Q: What does LDA give for Mg2Ga2S2Se3 (space group P-3m1)?
A: The m_e* is 0.13 mₑ.

Q: What does DD-RSH-CAM give for HfSi2GeO8 (space group Cmmm)?
A: The calculated direct band gap is 6.632 eV.

Task: estimate the r2SCAN result for LaCo2Al2B (space group P4/mmm).
Answer: formation energy from the elements -0.42 eV/atom

Task: estimate the HSE06 result for Ru3Zn (space group Pmmm).
Answer: formation energy from the elements 0.14 eV/atom

Task: estimate the PBEsol result for SrIrSi (space group P4/nmm).
Answer: electrical resistivity at 300 K 27.5 μΩ·cm

Task: estimate the r2SCAN result for fluorite-type SrCl2 (space group Fm-3m).
Answer: formation energy from the elements -2.85 eV/atom
As measured, it has a formation enthalpy of -828.9 kJ/mol, or -2.864 eV/atom (cubic, 298 K).

Q: What does rVV10 give for Nb2W2O11 (space group R-3m)?
A: The calculated energy band gap is 2.28 eV.

Q: What does HSE06 give for Nb2FePtSn2 (space group I-42d) (+3% biaxial strain in the (100) plane, other dimensions held)?
A: The average nearest-neighbor distance ⟨d_NN⟩ is 2.639 angstrom, the minimum first-shell coordination distance d_min of Sn is 2.644 angstrom and the longest Sn–neighbour distance in the first coordination sphere is 3.328 angstrom.

Task: estimate the PBEsol result for RbNaCdSe2 (space group I-4m2).
Answer: formation energy from the elements -0.91 eV/atom

Q: What does HSE06 give for GaAl2N3 (space group I4/mmm) (-1.6% biaxial strain in the (001) plane)?
A: The calculated energy band gap is 4.02 eV.
Experiment gives GaAl2N3 (alloy, P63mc) a band gap of 4.87 eV (film, optical transmittance and reflectance).

Q: What does HSE06+D3(BJ) give for PoTeSe4 (space group P2/m) (+3.6% shear strain between [100] and [010])?
A: The calculated direct band gap is 0.610 eV.

Q: What does r2SCAN give for Nb2GaC MAX phase (-0.75% biaxial strain in the (0001) plane) (remark: without LO-TO splitting)?
A: The highest-frequency Γ mode without LO–TO splitting is 640 cm^-1.

Task: estimate the PBEsol result for WO3 (space group P21/c).
Answer: volume 13.6 A^3/atom
Measurements on WO3 (P4/nmm) find a volume of 13.83 Å³/atom (diffraction).

Q: What does HSE06 give for ScRhAu2 (space group P4/mmm) (-1.5% uniaxial strain along [110])?
A: The density of states N(E) averaged over approximately E_F ± 0.2 eV is 0.111 states/eV per atom, the ΔE vs. the undeformed cell is 1.389 meV atom⁻¹ and the uniaxial stress (+ tensile, − compressive) is -2.276 GPa.

Task: estimate the r2SCAN result for NaZn2AlTe4 (space group I-42m).
Answer: lowest q = 0 optical phonon frequency ν_opt (minus sign if imaginary) 43.09 cm^-1, ε_∞ (isotropic average) 6.573 and long-wavelength index of refraction (isotropic average) 2.564

Q: What does r²SCAN+D4 give for Mg2Cd2Zn2Te5S (space group C2)?
A: The directional harmonic mean hole mass ⟨1/m_h*⟩⁻¹ is 0.342 mₑ.

Task: estimate the PBEsol result for Sc3AlSi2 (space group Immm).
Answer: θ_D from the mean sound velocity 555.8 K

Q: What does r²SCAN+D3(BJ)-ATM give for Cd2GeSe4 (space group I-42m) (+2.4% biaxial strain in the (001) plane)?
A: The calculated energy band gap is 1.72 eV.

Q: What does PBEsol give for RbNaTeBr6 (space group P312)?
A: The volume is 38.2 A^3/atom.

Task: estimate the r2SCAN result for SrGa2S4 (space group I422).
Answer: formation energy from the elements -1.37 eV/atom

Task: estimate the HSE06 result for Ta4CN3 (space group Pmm2) (remark: doubtful: it includes the strain energy of another functional's geometry).
Answer: formation energy from the elements -1.05 eV/atom

Q: What does MACE-MPA-0 (machine-learned potential) give for Sr2PdCuP2 (space group P-6m2) (remark: without LO-TO splitting)?
A: The highest-frequency Γ mode without LO–TO splitting is 254 cm^-1.

Task: estimate the PBEsol result for BaTiF6 (space group Fm-3m) (remark: without LO-TO splitting).
Answer: highest-frequency Γ mode without LO–TO splitting 621 cm^-1

Task: estimate the PBEsol result for Ta3Ru2In3 (space group P-62m) (remark: doubtful).
Answer: e-ph resistivity at room temperature (I ∥ ab) 259.4 μΩ·cm, c-axis resistivity due to electron-phonon scattering at room temperature 119.1 μΩ·cm, λ 0.783 and average distance an electron travels between collisions at room temperature 3.441 nm

Task: estimate the PET-OMat-S (machine-learned potential) result for YScSeS (space group Cm).
Answer: incompressibility 84 GPa

Q: What does PET-OMat-S (machine-learned potential) give for MnTe (space group Cmc21) (remark: doubtful)?
A: The maximum phonon frequency at Γ (simulation cell) is 183.1 cm^-1.

Q: What does MACE-MPA-0 (machine-learned potential) give for ZrVNbN3 (space group P3m1)?
A: The polycrystalline shear modulus in the Voigt-Reuss-Hill approximation is 92.49 GPa, the VRH Young's modulus is 246.7 GPa, the C11 is 372.6 GPa, the C12 is 182.5 GPa, the C13 is 201.3 GPa and the C33 is 312.0 GPa.

Task: estimate the HSE06 result for Sb5AlN3P3 (space group P3m1) (on the lattice of In5AlN3P3).
Answer: calculated energy band gap 0.00 eV

Task: estimate the PBEsol+D3(BJ)+U result for MgSnTeO6 (space group P312) (remark: doubtful).
Answer: directional harmonic mean hole mass ⟨1/m_h*⟩⁻¹ 3.297 mₑ

Q: What does r2SCAN give for InB3N4 (space group P-43m) (at 12 GPa) (remark: without LO-TO splitting)?
A: The highest-frequency Γ mode without LO–TO splitting is 1058 cm^-1.

Q: What does SevenNet-0 (machine-learned potential) give for InGeSbTe3 (space group P3m1)?
A: The incompressibility is 31 GPa.

Q: What does r2SCAN give for Ta2Se3 (space group P21/m) (-2.4% biaxial strain in the (100) plane) (remark: without LO-TO splitting)?
A: The highest-frequency Γ mode without LO–TO splitting is 292 cm^-1.